SevenNet-l3i5 (machine-learned potential) gives In₅Ga₃N₈ [No. 12] a formation energy per atom of 0.23 eV/atom.
PET-OMat-S (machine-learned potential) gives V₃IrN [No. 221] a formation energy per atom of -0.77 eV/atom.
DFT (PBEsol) predicts that MnCo2Al [Fm-3m] (+0.8% biaxial strain in the (110) plane) has a DOS near EF (about ±0.2 eV) of 0.534 states/eV per atom, an average band velocity magnitude at EF of 1.520 10⁵ m/s, a largest local magnetic moment (spin contribution) of 2.622 μB, an elastic strain energy of 1.922 meV atom⁻¹ and a ⟨σ∥⟩ (tension positive) of 3.426 GPa.
DFT (PBEsol) gives AlBiO₃ [No. 12] (under biaxial strain of -1% in the (001) plane) a volume per atom of 12.0 Å3/atom.
PBEsol+D3 predicts that ZnInBiTe [No. 160] (remark: doubtful: it includes the strain energy of another functional's geometry) has a formation energy per atom of -0.08 eV/atom.
HSE06 hybrid DFT predicts that W [Im-3m] has a volume per atom of 15.8 Å3/atom. As measured, it has a volume of 15.85 Å³/atom (298 K, diffraction).
HSEsol predicts that Sc4RuCu2Zn [R-3m] has a volume per atom of 16.9 Å3/atom.
HSE06 hybrid DFT predicts that Cu3AgZn2Si2Te8 [C2] (+1% biaxial strain in the (010) plane, other dimensions held) has a computed direct gap Eg,dir of 0.967 eV and a median energy of optical transitions of 4.360 eV.
SOGGA predicts that C₅FeO₅ [No. 15] (remark: doubtful) has a reciprocal of the direction-averaged inverse hole effective mass of 6.152 m_e.
r2SCAN meta-GGA gives GaAlBi₂ [No. 25] (under biaxial strain of -3% in the (001) plane) a computed energy gap of 0.00 eV.
DFT (PBEsol) predicts that MgLaNi₂Bi₂ [No. 164] has a computed energy gap of 0.00 eV.
r2SCAN meta-GGA gives KRb₅Ag₂Br₄ [No. 12] (uniaxial strain ∥ [100]: -1.5%) an elastic strain energy of 0.327 meV atom⁻¹ and a uniaxial stress (tension positive) of -0.161 GPa.
BEEF-vdW gives Co₇Ni [No. 187] a magnetic moment per atom of 1.48 Bohr magnetons per atom.
DFT (PBEsol) predicts that Ti4RuNiAl6 [Imm2] has a volume per atom of 14.7 Å3/atom.
HSE06 hybrid DFT gives RbGeCl₃ [No. 148] a formation energy per atom of -1.35 eV/atom.
DFT-LDA predicts that Ga3AlPSb3 [R3m] (-0.5% biaxial strain in the (0001) plane) has a computed energy gap of 0.00 eV.
GW (G₀W₀@PBE) predicts that cubic BaTiO₃ [No. 221] (under biaxial strain of -2.4% in the (001) plane) has a computed direct gap Eg,dir of 3.226 eV. In the lab, unstrained BaTiO3 (Pm-3m) shows a band gap of 3.41 eV (thermal gap from high-temperature equilibrium conductivity (above 600 C), conductivity minimum vs PO2).
HSE06 hybrid DFT predicts that NiGe [C2/m] (+1% biaxial strain in the (001) plane) has a volume per atom of 13.3 Å3/atom. In the lab, unstrained NiGe (Pnma) shows a volume of 13.40 Å³/atom (diffraction).
r2SCAN meta-GGA gives Cs₅AuO₂Te [No. 123] a strong-absorption edge at α = 10 × 10⁴ cm⁻¹ of 2.709 eV, a R(589 nm) of 12.81 %, a RI at 589 nm of 2.115, an imaginary refractive index (589 nm) of 0.025, a RI at 193 nm of 1.462 and an imaginary refractive index (193 nm) of 0.923.
r2SCAN meta-GGA predicts that YCuPbS₃ [No. 11] has a computed energy gap of 1.84 eV.
r2SCAN meta-GGA gives YbCo₂O₄ [No. 10] (remark: 4f levels left out) a computed energy gap of 0.00 eV.
PET-MAD-S 1.6+D3(BJ) (machine-learned potential) predicts that LuGaCl₆ [No. 5] has a formation energy per atom of -1.99 eV/atom.
DFT (PBEsol) gives PbCdSn₂Se₄ [No. 3] a volume per atom of 25.9 Å3/atom.
rMS-RPBEl gives Mg₃Dy [No. 225] (remark: not the ground state) a DOS near EF (about ±0.2 eV) of 2.318 states/eV per atom, an average band velocity magnitude at EF of 1.383 10⁵ m/s, a spin polarisation of the electronic states near the Fermi level of -84.26 % and a largest local magnetic moment (spin contribution) of 4.533 μB.
HSE06 hybrid DFT gives MgCd4O5 [I4/m] (-1% uniaxial strain along [100]) a volume per atom of 12.4 Å3/atom.
HSE06@PBE predicts that PbGe₃O₈ [No. 12] has a computed direct gap Eg,dir of 2.083 eV.
SevenNet-l3i5 (machine-learned potential) gives Y₃AuZn₂Al₃ [No. 189] a volume per atom of 20.6 Å3/atom.
DFT (PBEsol) gives Sn₇S₂SeTe₄ [No. 160] a volume per atom of 28.1 Å3/atom.
HISS predicts that CV2 [P-3m1] (-2.4% uniaxial strain along [0001]) has a DOS near EF (about ±0.2 eV) of 0.253 states/eV per atom, an average band velocity magnitude at EF of 3.461 10⁵ m/s, an elastic strain energy of 10.15 meV atom⁻¹ and a uniaxial stress (tension positive) of -13.22 GPa.
r2SCAN meta-GGA predicts that LuInSc₂Tl₄Se₈ [No. 12] (at 2 GPa) has a volume per atom of 26.0 Å3/atom.
DFT (PBEsol) predicts that rock-salt YSe [No. 225] has a DOS near EF (about ±0.2 eV) of 0.488 states/eV per atom, an average band velocity magnitude at EF of 8.544 10⁵ m/s, an isotropic shear modulus μ (Hill approximation) of 36.04 GPa, a VRH Young's modulus of 95.07 GPa, an elastic constant C11 of 222.6 GPa and an elastic constant C12 of 20.06 GPa.
r2SCAN+D3(BJ) predicts that C₁₈H₁₂N₂Se₂ [No. 2] (at 2 GPa) has a DOS near EF (about ±0.4 eV) of 0.052 states/eV per atom.